Computed values

Sb3Te2 [P-3m1] | GGA-PBEsol | bulk modulus: 44 GPa
Mo15In3S19 [P2_1/m] | r²SCAN | density ρ: 5.34 g/cm³ | energy relative to competing phases: -3 meV per atom | cohesive energy per atom: 4.76 eV per atom | N(EF): 0.34 per eV per atom
Zn7Cd16HgSe16S8 [Pm] | HSEsol | theoretical electronic band gap Eg with SOC included: 1.73 eV | density ρ: 5.50 g/cm³ | energy relative to competing phases: 23 meV per atom
Sn3In8RuMg4As16 [I-4m2] | HSEsol | average volume per atom: 26.8 Å³/atom
TlSc3N2 [P63/mmc] | r²SCAN | rigidity modulus: 90 GPa | E: 220 GPa
InAg3Ba4 [Pm] | r²SCAN | average volume per atom: 37.4 Å³/atom
InZr2N [P6_3/mmc] | GGA-PBEsol | net magnetization: 0.00 μB/atom
IrY6O12 [R-3] | r²SCAN | bulk modulus: 155 GPa
(001) Al16Fe3Y4 surface [P4/mmm] | r²SCAN | Ead (intact N2, r2SCAN): -1.17 eV
LuSiB [P-6m2] | r²SCAN | net magnetization: 0.00 μB/atom
(11-1) Ga13Co4 surface [C2/m], no spin | r²SCAN | surface formation energy: 0.65 J/m^2
Bi3ScBa3 [Cmce], substitutional Zn impurity at the Sc site | r2SCAN+rVV10, against HSE06's band edges | acceptor ionization energy ΔEA from the valence band edge: 0.24 eV | deepest defect energy level (above the VBM or below the CBM, whichever is closer): 0.24 eV
CdMg2TeO6 [R3] | HSE | net magnetization: 0.00 μB/atom
Zr4Cu2N [Fd-3m] | r²SCAN | average volume per atom: 16.6 Å³/atom
Sc2CaS4 [Pnma] | r2SCAN+rVV10 | ΔHf: -2.30 eV per atom
NiCoHf [Imma] | r²SCAN | average volume per atom: 13.5 Å³/atom
LiNbO3-type NiPbO3 | r2SCAN+U | density ρ: 8.81 g/cm³ | energy relative to competing phases: -19 meV per atom
zircon-type ZrSiO4 | r2SCAN0 | ΔHf: -3.51 eV per atom; vs lab value: formation enthalpy = -2023.8 kJ/mol (zircon, 298 K)
YPO4 [P21/c] | HSE | theoretical energy gap: 7.63 eV; vs lab value: YPO4 (I41/amd): optical gap = 8.55 eV (powder, 7 K, exciton peak in VUV luminescence excitation spectrum)
MgCN2 [R-3m] | derived from HSE06, and from the study of self-trapping (r2SCAN+rVV10, with the carrier's self-interaction removed), with any spin-orbit correction | theoretical separation of the self-trapped hole level from the CBM (any SOC correction included in the gap): 4.16 eV
LuNi5Sn [Pnma] | r2SCAN+rVV10 | ΔHf: -0.35 eV per atom
OsNi [P4/mmm] | r²SCAN | formation energy of the most stable exchange antisite pair: -0.37 eV
Sn2Sr3O7 [Cmcm] | r²SCAN | density ρ: 5.97 g/cm³ | energy relative to competing phases: 1 meV per atom | cohesive energy per atom: 5.22 eV per atom
Al2Ni6Gd3 [Im-3m] | r²SCAN | ΔHf: -0.48 eV per atom
Zr8C3N2 [C2/m] | r²SCAN | rigidity modulus: 97 GPa | E: 243 GPa
Ca2Ga2O5 [Ima2] | HSE | ΔHf: -2.46 eV per atom
ordered Cd0.5Zn0.5SiAs2 [I-4] | r2SCAN+rVV10 | ΔHf: -0.22 eV per atom
TaBa2N3 [C2/c] | HSE | theoretical energy gap: 2.99 eV
o-HfO2 [Pca2_1] | r²SCAN (remark: without LO-TO splitting) | ω_max(Γ): 741 cm-1; vs lab value: HfO2 (P21/c): highest zone-centre phonon = 773 cm⁻¹ (Raman scattering)
scheelite ZrGeO4 | HSE | theoretical minimum direct energy gap: 5.98 eV | density ρ: 6.07 g/cm³ | energy relative to competing phases: -15 meV per atom
sinoite (Si2ON2), face: (1 0 0) | a search for surface states (r2SCAN) | theoretical band gap at the surface: 2.63 eV
La16Si11Sb [P-4] | r²SCAN | net magnetization: 0.00 μB/atom